Q: What does a learned potential, at 300 K with vibrations, on a structure that the potential relaxed and DFT didn't give for OsSb2 in Pnnm?
A: The volume at room temperature from a machine-learned potential including vibrational effects is 21.32 Å3/atom.
When it is measured, the volume is 20.95 Å³/atom (diffraction).